Calculated properties

According to optB88-vdW, Al$_2$CuLiSe$_4$ (I-4) has a calculated smallest direct gap of 1.552 eV. At the LDA level, AlIrMgTi (F-43m) (lattice parameters set to TiIrZnAl values) shows a calculated smallest direct gap of 1.315 eV. According to LDA, BaCuS$_3$Y (Cmcm) ([001]–[010] shear strain: +3.38%) has a calculated smallest direct gap of 1.270 eV. According to r2SCANh, Ag$_2$GeHgS$_2$Te$_2$ (C2) (uniaxial strain ε = -3% along [010]) has a calculated smallest direct gap of 0.736 eV. At the HSE06 level, Sr2SSe (R-3m) shows a calculated smallest direct gap of 3.780 eV. At the r2SCANh level, ordered BCl$_{1.5}$I$_{1.5}$ (Pm) shows a calculated smallest direct gap of 4.366 eV. According to r²SCAN, chalcopyrite MgN$_2$Si (I-42d) (+3% (001) biaxial strain, out-of-plane dimension fixed) has a calculated smallest direct gap of 4.243 eV. Experiment gives MgN2Si (Pna21) a smallest direct gap of 6.35 eV (film, optical transmittance). At the PBEsol level, ordered BaSe$_{0.5}$Te$_{0.5}$ (R3m) shows a calculated smallest direct gap of 2.041 eV.